Experimentally, SrFeO3 (Pm-3m) has a saturation moment per atom of 0.7 μB (in a saturating field, 4 K, pulsed-field magnetization along [111]). r2SCAN meta-GGA predicts that cubic perovskite SrFeO3 [Pm-3m] has a net magnetization of 0.79 μB/atom.
DFT-LDA gives ZrCuSiP [P4/nmm, no. 129] (compare: mixture) a volume in the local-density approximation of 14.50 Å³ per atom and an E<sub>f</sub> (LDA) of -0.826 eV/atom.
HSEsol predicts that Cs<sub>2</sub>CuInBr<sub>6</sub> [Fm-3m, no. 225] has a volume of 30.4 Å³ per atom.
G₀W₀@r2SCAN, before the exciton gives LiLa<sub>2</sub>TaO<sub>6</sub> [C2/m, no. 12] a one-shot GW bandgap before subtracting the exciton binding energy of 6.00 eV.
HSE06 hybrid DFT predicts that TlSnI3 [Cmcm] has a calculated energy gap of 2.11 eV.
HSE06 hybrid DFT predicts that Rb<sub>2</sub>CuInBr<sub>6</sub> [R-3, no. 148] has a calculated minimum vertical gap between the valence and conduction bands of 0.73 eV.
r2SCAN meta-GGA predicts that MoCo<sub>3</sub>B<sub>2</sub> [P6/mmm, no. 191] has a volume of 9.4 Å³ per atom.
r2SCAN+rVV10 gives Ga<sub>6</sub>Al<sub>2</sub>S<sub>9</sub> [P3m1, no. 156] (remark: the crystal is unstable) a ΔE<sub>rxn</sub> for S(s) loss of 1.52 eV per S atom.
r2SCAN meta-GGA gives Ba<sub>2</sub>Pt<sub>4</sub>CuSn [I-42m, no. 121] a calculated energy gap of 0.00 eV.
r2SCAN meta-GGA predicts that Eu<sub>2</sub>Pd<sub>5</sub>Au [P4/mmm, no. 123] has a ΔE<sub>f</sub> of -0.61 eV/atom.
r2SCAN meta-GGA predicts that GdRe4GeSi [P2/m] has a shear modulus of elasticity of 104 GPa and an elastic modulus of 274 GPa.
r2SCAN+rVV10 predicts that calcite-type FeBO<sub>3</sub> has an average altermagnetic spin splitting of 0.067 eV and an energy of the lowest non-altermagnetic order relative to the lowest altermagnetic order of 55.0 meV per magnetic atom.
HSE06 hybrid DFT predicts that IrAsTe [Pmn2<sub>1</sub>, no. 31] has a calculated energy gap of 0.71 eV.
DFT (PBE) gives SmMgZn<sub>4</sub> [F-43m, no. 216] a B<sub>0</sub> of 63 GPa.
r2SCAN meta-GGA gives KMgPd<sub>2</sub>H<sub>6</sub> [Fm-3m, no. 225] a crystal density of 4.79 g cm⁻³, a cohesive energy of 2.66 eV/atom and a total density of states (TDOS) at E<sub>F</sub> of 0.113 per eV per atom.
r2SCAN+U gives BaY<sub>2</sub>CoO<sub>5</sub> [Immm, no. 71] a net magnetization of 0.00 μB/atom.
r2SCAN+U+rVV10 predicts that WNCl2 [Cmcm] has a volume of 23.8 Å³ per atom.
r2SCAN+rVV10 predicts that K<sub>2</sub>ThCl<sub>6</sub> [I4/m, no. 87] has a net magnetization of 0.00 μB/atom.
r2SCAN meta-GGA predicts that Cs<sub>3</sub>MnO<sub>3</sub> [P-1, no. 2] has a crystal density of 5.05 g cm⁻³, an energy above the lowest-energy combination of other phases of -20 meV atom⁻¹ and a cohesive energy of 3.62 eV/atom.
r2SCAN meta-GGA predicts that NaAu<sub>4</sub>In<sub>4</sub> [I4/m, no. 87] has a ΔE<sub>f</sub> of -0.24 eV/atom.
HSE06 hybrid DFT predicts that BaSrPb [Pnma] has a ΔE<sub>f</sub> of -0.69 eV/atom.
HSE06 hybrid DFT gives Be<sub>2</sub>HBO<sub>3</sub>F<sub>2</sub> [P1, no. 1] a calculated minimum vertical gap between the valence and conduction bands of 8.06 eV.
DFT (PBE) gives BaSn(SO<sub>4</sub>)<sub>2</sub> [I-4, no. 82] a volume of 14.3 Å³ per atom.
r2SCAN meta-GGA gives Ta<sub>2</sub>FeCAs [Cmcm, no. 63] a crystal density of 12.19 g cm⁻³, a cohesive energy of 6.62 eV/atom and a total density of states (TDOS) at E<sub>F</sub> of 0.531 per eV per atom.
DFT (PBE) predicts that Mg2CoH7 [Fm-3m] has a volume of 6.7 Å³ per atom.
diffusion Monte Carlo on cohesion (with LDA's fixed nodes, against r2SCAN) gives BaMg<sub>2</sub>Sb<sub>2</sub> [P-3m1, no. 164] a DMC correction to the cohesive energy of -0.09 eV/atom.
DFT (PBE) predicts that TaNb<sub>2</sub>S<sub>6</sub> [P-31m, no. 162] has a crystal density of 4.66 g cm⁻³, an energy above the lowest-energy combination of other phases of 25 meV atom⁻¹, a cohesive energy of 5.53 eV/atom and a total density of states (TDOS) at E<sub>F</sub> of 0.62 per eV per atom.
r2SCAN meta-GGA gives Ca<sub>3</sub>NiMn<sub>6</sub>O<sub>16</sub> [Cm, no. 8] a net magnetization of 0.00 μB/atom.
r2SCAN meta-GGA predicts that RbPdAuCl₄ [P2₁/m, monoclinic] has a ΔE<sub>f</sub> of -1.02 eV/atom.
r2SCAN meta-GGA predicts that RbHfTaO5 [C2/m] has a crystal density of 6.88 g cm⁻³, an energy above the lowest-energy combination of other phases of 30 meV atom⁻¹ and a cohesive energy of 6.84 eV/atom.
r2SCAN meta-GGA gives MnCN2 [P63/mmc] a volume of 11.4 Å³ per atom.
DFT (PBEsol) gives LaBe<sub>2</sub>H<sub>7</sub> [Cm, no. 8] a net magnetization of 0.00 μB/atom.